First-principles data

r2SCAN+rVV10 run on LaI9 (space group R-3c) finished: formation energy = -0.6 eV per atom
DFT-PBE run on AlO6Sr2Ta (space group R-3) finished: magnetic moment = 0.0 μB per atom
DFT-r2SCAN run on BaLi4Sr (space group P6_3mc) finished: volume = 34 Å³ per atom
DFT-PBE run on HfMgPt2Sb2 (space group I-42d) finished: density = 10.65 g/cm³, energy above competing phases = -100 meV/atom, cohesive energy = 4.90 eV/atom, states at Fermi level = 0.01 per eV per atom
r2SCAN+rVV10 run on Li2MnF5 (space group C2/c) finished: density = 3.31 g/cm³, energy above competing phases = 2 meV/atom, cohesive energy = 4.45 eV/atom
r2SCAN+rVV10 run on CuAu-type CuInS2 finished: formation energy = -0.6 eV per atom; vs lab value: CuInS2 (I-42d): formation enthalpy = -221.7 kJ/mol
r2SCAN+rVV10 run on CsSe2Y (space group P6_3/mmc) finished: magnetic moment = 0.0 μB per atom
DFT-r2SCAN run on BaCrLaO6Tc (space group F-43m) finished: magnetic moment = 0.0 μB per atom
DFT (LDA) run on alpha-MoSi2 (space group I4/mmm), compare: mixture finished: volume in LDA = 13.06 Å³ per atom, formation energy in LDA = -0.591 eV per atom; vs lab value: volume = 13.42 Å³/atom (diffraction), formation enthalpy = -131.9 kJ/mol (298 K)
DFT-r2SCAN run on GeMn6Sn5Y (space group P-6m2) finished: volume = 19 Å³ per atom
DFT-HSE06 run on Si (space group I-42d) finished: calculated band gap = 1.3 eV; vs lab value: Si (diamond structure, Fd-3m): band gap = 1.12 eV
HSEsol run on KAlTe2 (space group C2/c) finished: volume = 35 Å³ per atom
DFT-HSE06 run on B2K2O13S3 (space group R32) finished: calculated band gap = 7.5 eV
r2SCAN+U run on CrLiNi2O4 (space group P-1) finished: density = 5.57 g/cm³, energy above competing phases = 38 meV/atom
DFT-PBE run on La3V4O12 (space group Im-3) finished: calculated band gap = 0.0 eV
HSE06, on r2SCAN's cells run on CsNaTe (space group P4/nmm) finished: HSE06 gap's slope with pressure = 193.1 meV per GPa